First-principles data

## B₈CaMgNb₂ in Immm
r2SCAN results
electronic density of states near the Fermi level (within about 0.4 eV): 0.203 states/eV per atom

## O₈Sr₃V₂ in R-3m
PET-OMAD-S (machine-learned potential) results
cell volume per atom: 13.8 Å³ per atom
experiment: volume = 14.10 Å³/atom (diffraction)

## KRbI2O6 in Pm
SevenNet-l3i5 (machine-learned potential) results
lowest zone-center optical phonon frequency (negative if imaginary): -41.17 1/cm

## Cs₃RbSe₂ in P-4m2
r2SCAN results
cell volume per atom: 48.6 Å³ per atom

## AgMgZn in I4mm
PET-OMAD-S (machine-learned potential) results
elastic constant C44: 56.05 GPa
ν_VRH: 0.367

## CoSi in Pnma, (001)-plane biaxial strain: -2.4%
GFN1-xTB (tight binding) results
remark: doubtful: it relaxed to a cell whose proportions differ from the given one's by over 8%
elastic strain energy: 8.612 meV per atom
mean biaxial stress (tension positive): -5.049 GPa

## Bi₂NaO₆Sc in R3, (0001)-plane biaxial strain: -1.5%
r2SCAN results
remark: doubtful
relative permittivity εr (electronic contribution, averaged over directions): 5.692
long-wavelength refractive index n∞ averaged over polarisation directions: 2.386

## hexagonal diamond Si, (0001)-plane biaxial strain: +1.5%
EDIP (force field) results
elastic strain energy: 6.152 meV per atom
mean biaxial stress (tension positive): 3.232 GPa

## La4Lu in R-3m, at 2 GPa
PET-MAD-S 1.6 (machine-learned potential) results
remark: without LO-TO splitting
ω_max(Γ): 87 1/cm

## Ga₅InP₆ in P31m
PBEsol results
calculated bandgap energy: 1.17 eV

## NNi₆Zn₂ in Fm-3m
r2SCAN results
bulk resistivity at room temperature: 34.8 μΩ cm

## V2Ga in I4/mmm, on the lattice of V2Al
MS-PBEl results
electronic density of states near the Fermi level (within about 0.2 eV): 0.820 states/eV per atom
average Fermi velocity: 2.955 10⁵ m/s

## PtZr₂ in Immm
EAM (force field) results
K0: 126 GPa

## Cd₃Mg₂S₃Se₂ in R3m, (0001)-plane biaxial strain: +1.5%
OFR2 results
calculated Eg^dir: 1.182 eV

## Mn₃Nb₂V in P4/mmm, (110)-plane biaxial strain: +1%
r2SCAN results
lowest zone-center optical phonon frequency (negative if imaginary): 103.4 1/cm

## MnTa in Pm-3m
r2SCAN results
remark: without LO-TO splitting
ω_max(Γ): 234 1/cm